DFT results

compound, symmetry, system, measured, theory, remark, result
tetragonal Rh4Ir, I4/m, -, -, r2SCAN, -, electronic DOS in a window of about ±0.2 eV centered on the Fermi energy 1.205 states/eV per atom; Hill shear modulus 178.1 GPa; Young's modulus (Voigt–Reuss–Hill average) 446.4 GPa; elastic stiffness constant C11 510.4 GPa; elastic stiffness constant C12 185.1 GPa; elastic stiffness constant C13 210.4 GPa
orthorhombic Ga4NiPdTi2, Amm2, -, -, r2SCAN, -, calculated band gap Eg 0.00 eV
tetragonal Al2PtRh2IrMn2, P-4m2, ordered P-4m2 structure with 67% unlike-atom pairs, -, r2SCAN+rVV10, -, electronic DOS in a window of about ±0.4 eV centered on the Fermi energy 0.230 states/eV per atom; spin polarization around the Fermi energy 56.59 %; largest single-site spin moment (m_max) 3.895 Bohr magnetons; energy per atom referenced to the P-4m2-ordered phase with 100% unlike pairs 9.238 meV per atom
Ni2AuIn, P4/mmm, -0.75% biaxial strain in the (100) plane, -, TASK, -, electronic DOS in a window of about ±0.2 eV centered on the Fermi energy 0.272 states/eV per atom; Fermi velocity averaged over the Fermi surface 4.607 10⁵ m/s
PbFCl-type NdSF, -, -, -, r2SCAN+SOC, -, largest single-site spin moment (m_max) 2.691 Bohr magnetons; max. abs. orbital moment on a single atom 0.557 Bohr magnetons
tetragonal PdNbTa, P4/nmm, -, -, PET-OMat-S (machine-learned potential), -, bulk modulus 180 GPa
trigonal ordered MoZrS2.5Te1.5, P3m1, keeping the Mo2W2S5Te3 lattice, -, LDA, -, electronic DOS in a window of about ±0.4 eV centered on the Fermi energy 0.413 states/eV per atom; largest single-site spin moment (m_max) 0.000 Bohr magnetons
hexagonal PbCuSc, P-62m, "(10-10) biaxial strain, ε = +1.6%", -, PBEsol, -, calculated band gap Eg 0.00 eV
rhombohedral In3MgCa3Sr, R3m, ordered R3m structure with 50% unlike-atom pairs, -, HSE03, -, electronic DOS in a window of about ±0.4 eV centered on the Fermi energy 0.451 states/eV per atom
monoclinic C2H6Zn, P21/c, at a pressure of 3 GPa, -, HSE06+D3, -, effective mass of electrons 0.91 m_e
tetragonal CBrN, P4/nmm, at a pressure of 1.5 GPa, -, r2SCAN+SOC, -, calculated band gap Eg 5.39 eV
triclinic ordered CuAlSeTe0.5S0.5, P1, -, -, r2SCAN, -, harmonic average of the effective mass of holes over crystal directions 0.465 m_e
hexagonal Na3Eu3Sb2Bi, P-62m, -, -, PBEsol, -, volume 29.5 Å^3/atom
monoclinic arsenic dioxide, C2/m, -, -, rev-vdW-DF2, doubtful, effective mass of electrons 0.90 m_e
In2Ga2PAs3, Cc, P1 order with 58% unlike pairs, -, PBEsol, -, ΔE vs. Cmm2 order 4.773 meV per atom
Ba4PtPd, C2/m, -, -, r2SCAN+rVV10, -, volume 44.8 Å^3/atom
C6H8As2O4S, P21/m, -, -, rev-vdW-DF2, doubtful: it includes the strain energy of another functional's geometry, formation enthalpy -0.22 eV per atom
orthorhombic Ni4PdCo2Pt, Pmmm, "ε_[100] = +1%, uniaxial", -, PBEsol, -, distance from Ni to its farthest first-shell neighbor 2.551 angstrom; average transverse strain -0.371 %
Al2Ti2O7, C2/c, +0.75% uniaxial strain along [001], -, r2SCAN, -, unit-cell parameter a 6.751 angstrom; b-axis length 7.926 angstrom; c-axis length 10.34 angstrom; theoretical density 3.329 g cm⁻³; mean nearest-neighbour distance 1.788 angstrom; distance from oxygen to the closest atom in its first coordination shell 1.757 angstrom
Cd3Mg2Se5, Imm2, -, -, PBEsol, -, formation enthalpy -0.82 eV per atom
NpAl3, Pm-3m, -, "ordered moment = 1.3 μB (polycrystal, for Np, neutron diffraction and 237Np Mössbauer spectroscopy)", HSE06, -, largest single-site spin moment (m_max) 3.388 Bohr magnetons
Y8Au, P-62m, -, -, PBEsol, -, theoretical density 5.772 g cm⁻³; mean nearest-neighbour distance 3.170 angstrom; unit-cell parameter a 9.132 angstrom; c-axis length 3.618 angstrom; ⟨d⟩ from the Au site to its 6 NNs 2.937 angstrom
rhombohedral Ga2MgGeO6, R-3, -, -, BLYP, -, formation enthalpy -1.90 eV per atom
W2Ir3Zn, P4/mmm, -, -, optB88-vdW, -, electronic DOS in a window of about ±0.2 eV centered on the Fermi energy 0.467 states/eV per atom